DFT results

- Ge1 Si2 (#156), As_Si defect (next to 4 Si), 1 out of 36: PBEsol calculated widest band gap in the vicinity of the Fermi level 0.352 eV, calculated electronic gap between occupied and empty levels 0.000 eV
- Al2 As5 B1 In2 (#8): PBEsol harmonic mean of the directional hole effective masses 0.100 m_e
- Zr2CN (P4/nmm), neutral C-on-N antisite, 32-atom cell, from the pure elements: PET-MAD-S 1.6 (machine-learned potential) defect formation energy 1.7 eV
- ordered Ga₀.₅Al₀.₅P₀.₅Sb₀.₅ (#156), (112̄0) surface plane, 6.1 Å thick film: HSE06+D3(BJ) EA 4.4 eV
- alpha-Ti, neutral Vac_Ti defect, biaxial ε_∥ = +2.4% on (0001), 36 atoms/cell: PBE avg. 1NN radial relaxation around the defect (+ outward, − inward) -0.022 angstrom, maximum change in position of a host atom 0.053 angstrom
- Bi1 I1 Te1 (#186), nanosheet, 1 layer thick: PBE+D3(BJ) harmonic mean of the directional hole effective masses 0.743 m_e
- CoCu (C2/m), (100) surface, 8.2 Å film: MEAM (force field) E_surf 1.4 J/m^2
- NaCl-type CdSe: PET-OMAD-S (machine-learned potential) cell volume per atom 22 Å³ per atom [observed: CdSe (P63mc): volume = 28.05 Å³/atom (diffraction)]
- Mg4SSeTe2 (Pm), P substituting for Se, 1 in 4: PBE length of lattice vector a 7.470 angstrom, b lattice parameter 4.338 angstrom, unit-cell parameter c 7.642 angstrom, avg. dopant–NN distance (4 neighbors) 2.505 angstrom, relative change in mean atomic volume -0.702 %
- sinoite (Si₂N₂O), (110) surface plane, 14.2 Å thick film: PBE calculated electronic band gap 3.7 eV
- C (#227), (110) surface plane, hydrogen-terminated film, 20.1 Å thick: r2SCAN EA 0.6 eV
- strontiofluorite (SrF₂): HSE06@PBE calculated widest band gap in the vicinity of the Fermi level 9.165 eV, calculated electronic gap between occupied and empty levels 9.165 eV
- HgCdSeTe (R3m): PET-MAD-S 1.6 (machine-learned potential) enthalpy of formation -0.5 eV/atom
- ordered SnS₁.₇₅Se₀.₂₅ (#1), neutral Se_Sn defect (site 3 of 4), simulation box of 24 atoms: r2SCAN+D3(BJ) calculated widest band gap in the vicinity of the Fermi level 1.268 eV, calculated electronic gap between occupied and empty levels 1.268 eV
- Cu3 Ni2 (#12), (001) surface plane, 8.0 Å thick film: PBE (remark: doubtful) electronic DOS in a window of about ±0.2 eV centered on the Fermi energy 1.068 states/eV per atom
- ordered Ni₂Ge₀.₅Si₀.₅ (#31), (100) surface plane, 3.7 Å thick film: PET-OMat-S (machine-learned potential) E_surf 1.7 J/m^2
- YScAuGa (P-43m), La substituting for Y, 1 in 8: PET-OMAD-S (machine-learned potential) substitution energy E_sub 0.3 eV
- O1 S1 Zr1 (#156), nanosheet, 1 layer thick: LDA (remark: doubtful) EA 3.4 eV
- N2 Nb1 V1 (#25), neutral Nᵢ defect, 32 atoms per supercell, pure elements as reference: PBEsol defect formation energy 3.0 eV
- I1 S4 Ti2 Y1 (#123), (101) surface plane, 4.1 Å thick film: MACE-MPA-0 (machine-learned potential) E_surf 0.2 J/m^2
- PdNiSi (P-62m): PBEsol electronic DOS in a window of about ±0.2 eV centered on the Fermi energy 0.251 states/eV per atom
- HfSiC2 (P3m1), Ga substituting for Si (site 3 of 3), 1 in 9: HSE03 (remark: doubtful) total spin moment per cell 0.000 Bohr magnetons, maximum site-projected spin moment 0.000 Bohr magnetons
- Ba2ZrRuO6 (P4/mmm), Ca substituting for Ba, 1 in 8: PBEsol (remark: doubtful) substitution energy E_sub 0.7 eV
- Nb: r2SCAN cell volume per atom 18 Å³ per atom [observed: volume = 18.07 Å³/atom (diffraction)]
- Cd3 Pd1 (#221), Fe_Pd defect, 1 out of 8: r2SCAN (remark: doubtful) total spin moment per cell 2.531 Bohr magnetons
- B20 PtAl (P213), (110) surface, 10.4 Å film: MS2 work function Φ 4.7 eV
- S (#65), (001) surface plane, 7.7 Å thick film: PBE+D3(BJ) electronic DOS in a window of about ±0.2 eV centered on the Fermi energy 0.476 states/eV per atom
- S3 Sb2, nanosheet: PBE (remark: doubtful: it includes the strain energy of another functional's geometry) enthalpy of formation -0.2 eV/atom
- wurtzite AlP (P63mc), (11-20) surface, 9.7 Å film: LDA (remark: doubtful: it includes the strain energy of another functional's geometry) E_surf 1.0 J/m^2
- Cd1 Pb2 S2 Se1 (#164): LDA calculated electronic band gap 0.5 eV
- ordered Cd₀.₅Zn₀.₅Se₀.₅Te₀.₅ (#160), (112̄0) surface plane, 8.6 Å thick film: PBEsol ionization potential (IP) 5.5 eV
- Au3 Cu1 Sn4 (#164), (101̄0) surface plane, 11.1 Å thick film: PBEsol mean nearest-neighbour distance 2.688 angstrom, slab thickness d between the centres of the outermost atoms 9.527 angstrom, smallest interatomic separation 2.581 angstrom